Calculated properties

| crystal | symmetry | measured | theory | calculated direct band gap with SOC [eV] |
|---|---|---|---|---|
| Pb3MgNb2O9 (lead magnesium niobate) | #8 | Pb3MgNb2O9 (alloy, Pm-3m): band gap 3.41 eV (spectroscopic ellipsometry) | r2SCAN | 2.97 |
| double perovskite Ca2LuTaO6 | - | - | r2SCAN | 4.20 |
| RbLiSnTe2 | C2/m | - | r2SCAN+rVV10 | 1.24 |
| Tl4GeCl6 | #9 | - | r2SCAN+rVV10 | 3.06 |